Calculated properties

compound, space group, case, expt., functional, remark, result
ScGaN2, "P4/mmm, no. 123", -, -, DFT-LDA, -, D_calc 5.804 g/cm^3; ⟨dNN⟩ 2.163 Å; a-axis lattice constant 3.059 Å; c-axis length 4.362 Å; average Ga-site bond length (6 nearest neighbors) 2.169 Å
wurtzite ZnS, -, -3.6% uniaxial deformation along [11-20], "unstrained ZnS (P63mc): hole mass 0.49 m_e (in the basal plane, top)", GGA-PBE, -, harmonic average of the effective mass of holes over crystal directions 0.451 m0
CrMnSi2, "Pmn21, no. 31", -, -, r²SCAN, -, magnetic moment per atom 0.76 μ_B/atom
Zr5Al2C3, "R-3m, no. 166", -2.4% uniaxial deformation along [0001], -, GGA-PBEsol, -, average Poisson strain 0.498 %
Si4C3Ge, P-4m2, -, -, revPBE, doubtful: it includes the strain energy of another functional's geometry, formation enthalpy 0.10 eV/atom
Ba2TiSnO6, P4/mmm, at 9 GPa, -, PBE0, -, computed smallest direct gap 4.320 eV
Li2VO3, Cc, -, -, HSEsol, -, magnetic moment per atom 0.17 μ_B/atom
Ti2GaAl, P4/mmm, +4.5% uniaxial strain along [110], -, MACE-MPA-0 (machine-learned potential), -, average volume per atom 16.2 Å3/atom